| Crystal | Space group | System | Functional | Result | measured |
|---|---|---|---|---|---|
| AuCu4Sn3 | Pmm2 | Ag substituting for Au, 1 in 4 | r2SCAN | unit cell dimension a 4.210 Å; b 4.990 Å; c-axis lattice parameter 6.877 Å; mean dopant–neighbour distance over the 6 closest atoms 2.691 Å; volume change per atom 0.127 % | - |
| D019 Fe3Ge | P6_3/mmc | - | r2SCAN | unit cell dimension a 5.175 Å; c-axis lattice parameter 4.230 Å | a = 5.175, c = 4.226 Å |
| rhombohedral Sr3Ca3SnS8 | R-3m | point defect Sc_Ca, 1/6 substitution | r2SCAN | unit cell dimension a 8.098 Å; c-axis lattice parameter 20.40 Å; mean dopant–neighbour distance over the 6 closest atoms 2.686 Å; volume change per atom -2.009 % | - |
| C15 CaRh2 | - | point defect Cd_Ca, 1/8 substitution | r2SCAN | unit cell dimension a 7.489 Å; mean dopant–neighbour distance over the 16 closest atoms 3.080 Å; volume change per atom -0.898 % | - |
| TaIr | Pmma | Pb substituting for Ir (site 2 of 2), 1 in 12 | r2SCAN | unit cell dimension a 13.86 Å; b 2.864 Å; c-axis lattice parameter 4.885 Å; mean dopant–neighbour distance over the 12 closest atoms 2.883 Å; volume change per atom 1.924 % | - |
| PtPd3Ni4 | I4/mmm | - | r2SCAN | unit cell dimension a 3.813 Å; c-axis lattice parameter 14.26 Å; theoretical density 12.00 g/cm^3; average nearest-neighbour interatomic distance 2.606 Å; average distance from Pt to its 12 nearest neighbors 2.637 Å | - |
| rhombohedral GeSi6C | R3m | - | r2SCAN | unit cell dimension a 3.712 Å; c-axis lattice parameter 36.50 Å | - |
| Cs2LaRuO6 | I4/mmm | - | r2SCAN | unit cell dimension a 6.130 Å; c-axis lattice parameter 8.667 Å; theoretical density 6.137 g/cm^3; average nearest-neighbour interatomic distance 2.187 Å; average distance from Cs to its 12 nearest neighbors 3.077 Å | - |
| triclinic Cu5Si2S7 | P1 | - | r2SCAN | unit cell dimension a 5.279 Å; b 6.329 Å; c-axis lattice parameter 8.127 Å | - |
| monoclinic Hf5Zr3N2 | C2/c | - | r2SCAN | unit cell dimension a 11.06 Å; b 12.87 Å; c-axis lattice parameter 6.403 Å | - |
| tetragonal Cs2HgF4 | I4/mmm | point defect Rb_Cs, x_Rb = 25% | HSE06 | unit cell dimension a 4.672 Å; c-axis lattice parameter 14.40 Å; mean dopant–neighbour distance over the 9 closest atoms 3.136 Å; volume change per atom -1.872 % | - |
| monoclinic Na2Tl3Br5 | C2/m | - | HSE06 | unit cell dimension a 15.03 Å; b 4.564 Å; c-axis lattice parameter 11.43 Å; theoretical density 5.195 g/cm^3; average nearest-neighbour interatomic distance 3.091 Å; angle between the a and c axes of the conventional cell 120.3 deg | - |
| orthorhombic Pd3Ag5 | Cmmm | - | r2SCAN | unit cell dimension a 7.891 Å; b 8.115 Å; c-axis lattice parameter 4.072 Å | - |
| triclinic Cu10In5B5AsS19 | P1 | - | r2SCAN | unit cell dimension a 9.719 Å; b 9.736 Å; c-axis lattice parameter 9.759 Å | - |
| orthorhombic Ta15GeCo8 | Imm2 | - | r2SCAN | unit cell dimension a 8.582 Å; b 9.907 Å; c-axis lattice parameter 8.575 Å | - |
| rhombohedral ZnIn2SiO6 | R-3 | point defect Cd_Zn, 1/4 substitution | r2SCAN | unit cell dimension a 5.318 Å; c-axis lattice parameter 13.08 Å; mean dopant–neighbour distance over the 6 closest atoms 2.238 Å; volume change per atom 2.633 % | - |